Simulation summary

Calculations on Nb_Mo in trigonal MoWSTe3 (P3m1, #156) (1/4 substitution) with DFT (LDA) yield a calculated energy gap between occupied and unoccupied states of 0.000 eV.

Calculations on ZnAg3 (Imm2) with PET-MAD-S 1.6 (machine-learned potential) yield a polycrystalline shear modulus in the Voigt-Reuss-Hill approximation of 31.64 GPa, a polycrystalline Young's modulus (Hill) of 84.65 GPa, a maximum zone-centre phonon frequency ω_max of the modelled cell of 183.8 1/cm, a VRH Poisson's ratio of 0.338, a polycrystalline longitudinal sound velocity of 3.640 km s⁻¹ and a vt (polycrystal) of 1.801 km s⁻¹.

Calculations on tetragonal CoLaSi (P4/nmm, #129) with optB86b-vdW yield a near-Fermi-level density of states (DOS, window half-width ≈ 0.2 eV) of 0.522 states/eV per atom, a spin polarization near the Fermi level of 35.52 % and a largest atomic spin magnetic moment of 0.346 μ_B.

With r2SCAN+rVV10, we obtain for the (110) surface plane of tetragonal GdC2 (13.0 Å slab) (remark: not the ground state) an electron work function of 2.56 eV.

With HSE06@PBE, we obtain for a sheet of SnO (Pmn21) (2 layers) a calculated energy gap of 2.90 eV. In experiments on SnO (P4/nmm), the optical gap is 4.2 eV (nanostructure, 1 layer, electron energy-loss onset).

Calculations on the (100) surface plane of tetragonal TiLaKO4 (P4/nmm, #129) (3.8 Å slab) with hybrid DFT (HSE06) yield an EA of 1.31 eV.

Calculations on the (111) surface plane of cubic C (Fd-3m, #227) (film thickness: 8.2 Å, termination: H) with DFT (LDA) yield an ionization energy of 3.91 eV.

Calculations on Si_Al (site 2 of 4) in trigonal Al2InN3 (P3m1, #156) (1/12 substitution) with DFT (r2SCAN) yield a lattice parameter a of 3.227 Å, a unit-cell parameter c of 15.97 Å, an avg. dopant–NN distance (4 neighbors) of 1.805 Å and a relative change in volume per atom of -0.441 %.

With PET-OMAD-S+D3(BJ) (machine-learned potential), we obtain for Sn substituting for P (site 1 of 2) in Al3InGa2P3As3 (Cm) (1 in 9) a substitutional energy of 1.88 eV.

Calculations on rhombohedral CuCoSi4 (R-3m, #166) with DFT-PBE (remark: doubtful: it includes the strain energy of another functional's geometry) yield a formation energy from the elements of -0.15 eV per atom.

With DFT-PBE, we obtain for the (111) surface plane of cubic PdK2Cl6 (Fm-3m, #225) (23.0 Å slab) an ionization energy of 6.85 eV.

With DFT-PBEsol, we obtain for the (010) surface plane of monoclinic TiZrSi2 (P21/m, #11) (5.5 Å slab) a near-Fermi-level density of states (DOS, window half-width ≈ 0.2 eV) of 0.548 states/eV per atom.